{"formula": "rock-salt CsH", "sg": "Fm-3m", "xc": "HSE06+D3", "elastic modulus C33 [GPa]": 30.4, "elastic modulus C44 [GPa]": 5.2, "elastic modulus C66 [GPa]": 5.2}
{"formula": "In4Se3", "sg": "Pnnm", "xc": "revPBE", "compressional wave velocity vp [km s⁻¹]": 2.32, "transverse sound speed cT [km s⁻¹]": 1.41, "Debye temperature [K]": 144, "experiment": "longitudinal speed of sound 3.15 km/s (polycrystal, ultrasonic measurement), transverse speed of sound 1.81 km/s (polycrystal, ultrasonic measurement), Debye temperature 198 K (from elastic constants, ultrasonic pulse-echo)"}
{"formula": "cubic Ag3O4P", "xc": "DFT-r2SCAN", "calculated energy band gap [eV]": 0.54}
{"formula": "H4Mg10O18Si3", "sg": "Pnn2", "xc": "DFT (LDA)", "calculated minimum vertical gap between the valence and conduction bands [eV]": 5.40}
{"formula": "AuCl3", "sg": "P2_1/c", "xc": "r²SCAN0", "length of lattice vector a [angstrom]": 6.779, "b-axis length [angstrom]": 11.140, "unit-cell parameter c [angstrom]": 6.589, "angle between the a and c axes [°]": 113.98, "experiment": "a = 6.57, b = 11.04, c = 6.44 Å (X-ray cell quoted from Acta Cryst. 11, on the paper's own axes)"}
{"formula": "AlO(OH)", "sg": "Pmn21", "xc": "optB88-vdW", "elastic modulus C33 [GPa]": 335, "elastic modulus C44 [GPa]": 160, "elastic modulus C66 [GPa]": 123}
{"formula": "Fe2O4Yb", "sg": "R-3m", "xc": "DFT-r2SCAN", "length of lattice vector a [angstrom]": 3.439, "unit-cell parameter c [angstrom]": 24.972, "experiment": "a = 3.44, c = 25.2 Å (298 K, powder x-ray diffraction)"}
{"formula": "defect chalcopyrite HgGa2Se4", "sg": "I-4", "xc": "BEEF-vdW", "volume [Å³ per atom]": 27.8}
{"formula": "K2O3Si", "sg": "P2_1/c", "xc": "r²SCAN+rVV10", "calculated minimum vertical gap between the valence and conduction bands [eV]": 4.52}
{"formula": "Cl3V", "sg": "R-3", "xc": "DFT-r2SCAN", "formation enthalpy [eV atom⁻¹]": -1.64, "experiment": "formation enthalpy -581 kJ/mol (BiI3 type)"}
{"formula": "Cr3Si", "sg": "Pm-3n", "xc": "revPBE+D3", "K0 [GPa]": 271}
{"formula": "NaLiHSiB3O8", "sg": "P21/c", "xc": "RPBE", "K0 [GPa]": 48}